Calculated properties

## PtCu5 (space group P-3m1)
MACE-MPA-0 (machine-learned potential) results
remark: without LO-TO splitting
highest-frequency Γ mode without LO–TO splitting: 239 1/cm

## ScYO3 (space group No. 161), ε_[0001] = -0.75%, uniaxial
mBJ results
calculated band gap: 5.75 eV
observed: ScYO3 (amorphous): band gap = 6.0 eV (film)

## K6ZnS4 (space group No. 186)
GGA-PBE results
heat of formation: -1.07 eV/atom

## LiBaLaTeO6 (space group No. 216), P = 8 GPa
GGA-PBE results
volume: 12.3 Å³/atom

## In3GaPSb2As (space group No. 25), ε_[001] = -3%, uniaxial
GGA-PBEsol results
remark: without LO-TO splitting
highest-frequency Γ mode without LO–TO splitting: 301 1/cm

## NbW4 (space group No. 166)
SCAN results
remark: doubtful: it includes the strain energy of another functional's geometry
heat of formation: -0.02 eV/atom

## chromium ditelluride (space group No. 205), magnetic moments reversed on every other (111) plane
GGA-PBEsol results
density: 7.418 g/cm3
mean NN distance: 2.667 angstrom

## M'-type yttrium orthotantalate, (100) in-plane biaxial strain of +3%
GGA-PBEsol results
volume: 12.6 Å³/atom
observed: unstrained YTaO4 (P2/c): volume = 12.22 Å³/atom (diffraction)

## Li4CaMgSi2 (space group No. 160), (0001) in-plane biaxial strain of +1%
r2SCAN meta-GGA results
calculated band gap: 0.15 eV

## Ti2CdPb (space group No. 47), (001) in-plane biaxial strain of +0.75%
WC results
D(E) averaged from about 0.2 eV below to about 0.2 eV above EF: 0.837 states/eV per atom
mean Fermi speed: 3.150 10⁵ m/s
strain energy per atom: 1.258 meV per atom
average of the two in-plane principal stresses (tension taken as positive): 1.243 GPa

## CrMnTe2 (space group No. 51), relaxed from Pmma
DFT-LDA results
net magnetic moment μ: 1.71 Bohr magnetons per atom

## AgFe5O8 (space group No. 53)
PBE+U results
largest on-site spin moment: 4.240 Bohr magnetons

## Nb3S4Se2, sheet
GGA-PBE results
remark: doubtful
WF: 5.83 eV

## In7GaAsSb7 (space group Cm)
PET-OMat-S (machine-learned potential) results
lowest q = 0 optical phonon frequency ν_opt (minus sign if imaginary): 23.93 1/cm

## ThGa (space group No. 221)
GGA-PBEsol results
calculated band gap: 0.00 eV

## Mg2ZnSn2 (space group P2/c)
r2SCAN meta-GGA results
calculated band gap: 0.00 eV